Calculated properties

Formula; Symmetry; Method; Volume [Å³/atom]; measured
sodium iron oxide (Na5FeO4); Pbca, no. 61; r²SCAN+U; 14; volume = 13.95 Å³/atom (diffraction)
ordered YZn2Ga1.5Al0.5; P-4m2, no. 115; r2SCAN; 18; -
ordered Sr0.5Ca0.5S; P4/mmm, no. 123; r²SCAN+rVV10; 25; -
europium indium nitride (EuInN); P4/nmm, no. 129; r2SCAN; 19; -
calcium titanium sulfide (CaTiS3); Pnma, no. 62; r2SCAN; 20; -
MgCuIn3; P21/c; r2SCAN; 21; -
sodium chromium uranium selenide (Na2Cr2USe6); C2/m, no. 12; r2SCAN; 24; -
Zr6Cu5Al intermetallic; Immm, no. 71; r2SCAN; 18; -
Ti6Ir5Ga intermetallic; C2/m, no. 12; r2SCAN; 15; -
potassium gold germanide (K3AuGe4); Pmmn, no. 59; r2SCAN; 30; volume = 30.13 Å³/atom (diffraction)
Mg6In2Al intermetallic; C2/c, no. 15; r2SCAN; 22; -
Ca2NpIr3; R-3m; r2SCAN; 20; -
Fe4Rh15Cu intermetallic; P4/mmm, no. 123; r2SCAN; 13; -
YNi4Ga intermetallic; Cmmm, no. 65; r2SCAN; 14; -
silver bismuth tin telluride (AgBiSn2Te4); P2/m, no. 10; r²SCAN+rVV10; 30; -
YAuZn intermetallic; Pnma, no. 62; r2SCAN; 20; -
VMn2Co5; I4/mmm; r2SCAN; 12; -
Sc3Co; P212121; r2SCAN; 20; -
palladium gold sulfide (Pd8Au2S); P-1, no. 2; r2SCAN; 16; -
Hf2TiZn3 intermetallic; P4/mmm, no. 123; r2SCAN; 17; -
calcium silver silicide (Ca6Ag5Si); Cmmm, no. 65; r2SCAN; 25; -
HfNbGa2 intermetallic; Amm2, no. 38; r2SCAN; 17; -
RbNaIn2Br4; P2/m; r²SCAN+rVV10; 34; -
La2H4S; R-3m; r2SCAN; 15; -
ZrTi2Ni3PdAs4; Pm, no. 6; r2SCAN; 16; -
La3Sb5O12; I-43m, no. 217; r2SCAN; 18; -
ruthenium aluminum germanide (Ru4AlGe3); P4/mmm, no. 123; r2SCAN; 13; -
cerium molybdenum nitride (CeMoN3); Pnma, no. 62; r2SCAN; 12; -
NiIr3; P4/mmm; r2SCAN; 13; -
Cu2AmO2(PO4)2; C2/m, no. 12; r2SCAN; 13; -
HfTi2Ni2Pd2As4; Pm, no. 6; r2SCAN; 16; -
Li4Ba2InBi3 intermetallic; P-4m2, no. 115; r²SCAN+rVV10; 28; -